Relaxed structures from a DFT study of Li on Y's site in Y3Al5O12 (Ia-3d)

They can include metastable forms and reference structures, such as a clean host or a free molecule. Learned potentials proposed many of the starting structures, and made any amorphous part.

A periodic cell (Al20LiO48Y11, charge +3, net moment 3 μB), relaxed in DD-RSH-CAM:
80
Lattice="6.0052 6.0052 -6.0052 6.0052 6.0052 6.0052 6.0052 -6.0052 -6.0052" pbc="T T T"
O 11.714 0.549 -10.283
Al 10.524 0.003 -9.162
Al 9.009 -2.97 -8.964
O 13.243 2.483 -8.62
O 9.427 1.19 -8.473
Al 12.011 2.98 -7.482
O 8.515 3.33 -7.24
O 7.835 -0.385 -6.65
O 6.623 -4.133 -6.359
O 11.459 1.758 -6.339
O 12.558 4.208 -6.343
Al 6.095 -0.032 -6.091
Y 14.873 4.514 -6.052
Al 9.039 -1.495 -6.04
Y 9.05 1.459 -6.013
Al 9.13 4.407 -6.014
Al 12.012 6.001 -5.968
O 6.697 1.726 -5.704
O 7.643 5.435 -5.683
O 10.239 -0.379 -5.407
O 13.793 6.384 -5.4
Al 5.238 2.27 -4.931
O 8.41 -2.602 -4.845
O 9.649 3.327 -4.764
O 14.367 2.653 -4.744
Y 6.037 -2.957 -4.475
Y 12.029 3.007 -4.469
O 6.338 -0.554 -4.228
O 11.621 5.426 -4.209
O 12.363 0.564 -4.132
O 9.309 7.222 -3.726
O 8.63 1.257 -3.564
O 15.384 4.779 -3.631
O 13.279 8.414 -3.414
O 4.854 2.38 -3.275
Al 8.981 -2.984 -3.147
Al 10.469 6.114 -3.071
Al 3.066 -3.045 -3.045
Al 7.497 0.011 -3.021
Y 10.505 -0.041 -2.964
Al 9.167 2.917 -2.972
Y 13.519 6.004 -3.019
Y 4.513 -0.07 -2.88
O 8.12 4.523 -2.937
Li 7.59 6.525 -2.868
O 4.814 -2.416 -2.627
O 10.852 2.398 -2.586
O 13.239 3.635 -2.613
O 8.649 -1.197 -2.467
O 2.664 1.22 -2.374
O 9.423 4.779 -2.327
O 6.393 0.572 -1.762
O 5.523 5.314 -1.771
O 11.606 6.622 -1.821
Y 6.075 2.906 -1.479
Al 12.034 3.082 -1.481
Y 12.267 9.07 -1.529
O 9.146 8.519 -1.322
O 8.427 2.62 -1.221
O 3.658 3.381 -1.212
O 4.202 -0.36 -0.557
O 10.209 0.347 -0.581
O 7.734 6.276 -0.472
O 11.374 4.283 -0.363
Al 11.937 0.24 -0.038
Y 3.034 1.541 -0.011
Al 9.004 1.495 0.017
Y 8.94 4.469 0.02
Al 6.024 5.991 0.133
Al 8.792 7.474 0.086
O 10.88 9.632 0.071
O 5.412 1.791 0.347
O 6.57 4.173 0.369
O 10.299 6.742 0.634
O 9.64 2.638 1.188
Al 5.997 2.975 1.517
O 8.666 4.817 2.398
O 4.814 3.545 2.713
Al 7.539 6.024 3.043
O 6.421 5.437 4.314

A periodic cell (Al20LiO48Y11, charge +1, net moment 3 μB), relaxed in HSE06 with forces of up to 0.12 eV/Å left:
80
Lattice="6.0052 6.0052 -6.0052 6.0052 6.0052 6.0052 6.0052 -6.0052 -6.0052" pbc="T T T"
O 11.524 0.648 -10.293
Al 9.019 2.984 -9.004
Al 14.981 2.978 -8.996
Al 10.525 -0.058 -8.937
O 13.196 2.476 -8.642
O 9.396 1.184 -8.393
Al 11.986 3.027 -7.509
O 8.41 3.34 -7.227
O 7.788 -0.377 -6.617
O 6.601 -4.207 -6.361
O 11.406 1.784 -6.397
O 12.608 4.22 -6.365
Al 9.003 -1.515 -6.013
Y 9.019 1.491 -6.045
Al 8.997 4.484 -6.006
Y 15 4.509 -6.015
Al 12.004 6.004 -6.005
O 6.592 1.769 -5.673
O 7.736 5.594 -5.515
O 10.225 -0.369 -5.438
O 13.808 6.375 -5.416
O 8.395 -2.633 -4.791
O 14.422 2.655 -4.79
O 9.626 3.351 -4.787
Al 5.902 2.941 -4.58
Y 6.045 -2.926 -4.497
Y 12.041 2.993 -4.528
O 6.364 -0.605 -4.221
O 12.362 0.612 -4.231
O 11.645 5.414 -4.218
O 8.599 1.222 -3.608
O 15.394 4.78 -3.589
O 9.304 7.19 -3.586
O 7.283 3.371 -3.46
O 4.796 2.399 -3.354
O 13.232 8.39 -3.376
Y 10.516 -0.067 -3.064
Al 10.517 6.088 -3.053
Y 4.485 -0.007 -2.976
Al 7.482 -0.019 -2.988
Al 9.1 2.92 -3.011
Al 2.991 2.991 -2.991
Y 13.52 5.992 -3.017
O 4.776 -2.378 -2.645
O 10.817 2.395 -2.641
O 13.223 3.605 -2.643
Li 7.516 6.571 -2.459
O 8.652 -1.197 -2.402
O 2.622 1.202 -2.406
O 9.492 4.746 -2.363
O 5.759 5.37 -1.865
O 6.361 0.612 -1.788
O 11.643 6.624 -1.814
Y 5.978 3.008 -1.47
Al 12.026 3.002 -1.501
Y 12.014 8.991 -1.531
O 8.439 2.657 -1.228
O 3.61 3.352 -1.208
O 9.609 8.644 -1.21
O 4.206 -0.375 -0.587
O 10.242 0.367 -0.592
O 7.815 6.378 -0.537
O 11.364 4.231 -0.415
Al 9.018 1.504 -0.008
Al 6.037 6.012 -0.038
Al 11.993 6.003 -0.022
Al 9.022 7.514 0.015
Y 2.955 1.458 0.055
Y 8.954 4.519 0.077
O 11.389 10.213 0.349
O 5.397 1.786 0.369
O 6.603 4.207 0.371
O 10.229 6.373 0.62
O 9.644 2.604 1.225
Al 6.007 2.99 1.501
O 8.63 4.78 2.389
O 4.781 3.577 2.629
Al 7.5 6.009 2.973
O 6.34 5.377 4.15
Al 6.038 5.971 5.909

A periodic cell (Al20LiO48Y11, charge +1, net moment 3 μB), relaxed in DD-RSH-CAM with forces of up to 0.15 eV/Å left:
80
Lattice="6.0052 6.0052 -6.0052 6.0052 6.0052 6.0052 6.0052 -6.0052 -6.0052" pbc="T T T"
O 11.519 0.624 -10.281
Al 9.02 2.982 -9.009
Al 14.982 2.976 -9
Al 10.516 -0.066 -8.911
O 13.192 2.5 -8.636
O 9.392 1.182 -8.403
Al 11.982 3.034 -7.506
O 8.428 3.331 -7.23
O 7.791 -0.372 -6.606
O 6.587 -4.207 -6.355
O 11.418 1.791 -6.393
O 12.592 4.222 -6.361
Al 8.997 -1.516 -6.013
Y 9.022 1.49 -6.043
Al 8.999 4.483 -6.019
Y 14.998 4.512 -6.026
O 6.571 1.766 -5.672
O 7.739 5.593 -5.567
O 10.222 -0.374 -5.453
O 13.814 6.375 -5.436
O 8.397 -2.628 -4.794
O 14.437 2.66 -4.793
O 9.598 3.35 -4.786
Al 5.873 2.932 -4.596
Y 6.047 -2.91 -4.499
Y 12.048 2.99 -4.527
O 6.365 -0.594 -4.214
O 12.361 0.6 -4.236
O 11.647 5.44 -4.219
O 8.624 1.199 -3.595
O 15.394 4.779 -3.565
O 9.306 7.207 -3.578
O 7.267 3.357 -3.465
O 13.229 8.398 -3.372
O 4.797 2.414 -3.35
Y 10.513 -0.088 -3.083
Al 10.522 6.118 -3.066
Y 4.488 -0.008 -2.971
Al 7.491 -0.02 -2.988
Al 9.119 2.875 -3.015
Al 14.998 2.989 -2.991
Y 13.52 5.989 -3.022
O 4.776 -2.391 -2.647
O 10.831 2.415 -2.644
O 13.223 3.591 -2.643
O 8.652 -1.206 -2.411
O 2.624 1.2 -2.428
O 9.506 4.742 -2.389
Li 7.512 6.64 -2.392
O 6.364 0.603 -1.794
O 5.742 5.383 -1.838
O 11.644 6.612 -1.817
Y 5.95 3.022 -1.453
Al 12.031 3.002 -1.495
Y 12.017 8.987 -1.535
O 8.459 2.659 -1.241
O 3.591 3.345 -1.203
O 9.597 8.64 -1.207
O 4.211 -0.372 -0.576
O 10.243 0.364 -0.576
O 7.817 6.379 -0.517
O 11.388 4.229 -0.407
Al 6.002 0.002 -0.003
Al 9.022 1.505 -0.015
Al 6.035 6.011 -0.036
Al 11.993 5.998 -0.022
Al 9.023 7.513 0.02
Y 2.949 1.454 0.07
Y 8.954 4.514 0.096
O 11.401 10.21 0.34
O 5.415 1.792 0.369
O 6.6 4.202 0.378
O 10.227 6.37 0.608
O 9.62 2.61 1.219
Al 6.012 2.989 1.506
O 8.631 4.784 2.401
O 4.788 3.566 2.631
Al 7.499 6.01 2.968
O 6.336 5.385 4.135
Al 6.043 5.968 5.879
